DFT results

AgCu3Al3 (R3m, no. 160), Sn_{Al} (next to 3 Ag and 9 Al), doped with 8.33% tin
functional: r²SCAN+SOC
density of states within about 0.4 eV of the Fermi level: 0.288 states/eV per atom

Mg2Cd2STe3 (Pm), Cl substituting for S, 1 in 4
functional: r2SCAN
substitution energy: 1.06 eV

Pt2ZnAu (C2/c, no. 15)
functional: PET-OMAD-S (machine-learned potential)
formation energy: -0.19 eV/atom

ScZrPtPd(110) (F-43m, no. 216), 9.3 Å thick
functional: MS1
work function: 3.59 eV

V2S (P4/nmm, no. 129)
functional: PBEsol+DMFT
largest lasting moment of a d shell in the paramagnet: 0.202 μB
largest instantaneous moment of a d shell: 1.860 μB
mass enhancement of the quasiparticles: 1.282

Rh2NiZn3 (P-3m1, no. 164)
functional: r²SCAN+rVV10
density of states within about 0.4 eV of the Fermi level: 0.453 states/eV per atom

YTi2S4I(101) (P4/mmm, no. 123), 4.1 Å thick
functional: LDA
work function: 4.81 eV

cubic BaZrO3
functional: r²SCANh
computed band gap: 4.57 eV
experiment: band gap 4.76 eV (cubic perovskite, UV-visible transmittance)